Simulation summary

Within PBEsol, the (100) facet of ruthenium oxide (RuO2) (space group P42/mnm) (6.7 Å film) is found to have a surface energy per unit area of 1.70 J/m2.
Within PBE, SrCa3Hg2Sn2 intermetallic (space group P-4m2) is found to have a vt (polycrystal) of 2.110 km s⁻¹ and a Debye temperature ΘD from the average sound velocity of 224.0 K.
Ta2O5 (space group Pmmn) was studied in PBEsol, where its mean atomic volume equals 13.8 Å^3/atom. In experiments on Ta2O5 (Pmmm), the volume is 12.73 Å³/atom (diffraction).
Within PBEsol, Pt2TiAl6 (space group C2/m) is found to have a D(E) averaged from about 0.4 eV below to about 0.4 eV above EF of 0.612 states/eV per atom.